Computed values

* Ba2CoMoO6 [Fm-3m]: vdW-DF2 electronic density of states near the Fermi level (within about 0.2 eV) 0.501 states/eV per atom, spin polarization ratio near the Fermi energy -99.99 %, maximum spin magnetic moment on a single atom 2.585 μ_B [lab value: ordered moment 2 μB (for Co, 4 K, neutron diffraction)]
* InCrF4 [P-43m], cell parameters taken from InTiF4: LDA+U electronic density of states near the Fermi level (within about 0.2 eV) 0.995 states/eV per atom, spin polarization ratio near the Fermi energy 100 %, maximum spin magnetic moment on a single atom 2.935 μ_B